Calculations on Au$_2$P$_3$ (C2/m, No. 12) with r²SCAN yield a lattice constant a of 5.887 Å, a lattice constant b of 14.44 Å, a lattice constant c of 4.730 Å, a density of 8.440 g/cm³, a mean distance to the nearest neighbour of 2.262 Å and a β of the conventional cell of 107.6 °. In the lab, it shows a = 5.863, b = 14.439, c = 4.674 Å (X-ray diffraction, on the paper's own axes).
With PET-MAD-S 1.6 (machine-learned potential), we obtain for wurtzite InSb (P6$_3$mc, No. 186) (under biaxial strain of +2% in the (10-10) plane) an energy relative to the unstrained cell of 7.389 meV/atom and a mean in-plane stress, positive in tension of 1.627 GPa.
With PBEsol, we obtain for NaLi$_2$F$_3$ (Immm, No. 71) (pressure: 4.5 GPa) a volume of 9.0 Å³ per atom.
With revPBE, we obtain for NdRh3C (Pm-3m) (-1.5% biaxial strain in the (001) plane) an energy relative to the unstrained cell of 5.764 meV/atom and a mean in-plane stress, positive in tension of -4.097 GPa.
With PBE, we obtain for orthorhombic Mg4NdNi (Cmmm) an energy of formation of -0.15 eV per atom.
Calculations on YAl$_2$N$_3$ (Cmc2$_1$, No. 36) with LDA yield a hole mass (harmonic mean over directions) of 1.248 m_e.
Calculations on SnSb$_2$O$_6$ (R3, No. 146) (80% unlike-species pairs, R3 ordering) with SevenNet-0 (machine-learned potential) yield a volume of 15.4 Å³ per atom.
With PBEsol, we obtain for La$_3$Sc$_3$Tl$_2$C$_2$ (P-4m2, No. 115) (under biaxial strain of -1.5% in the (001) plane) an energy relative to the unstrained cell of 4.968 meV/atom and a mean in-plane stress, positive in tension of -2.316 GPa.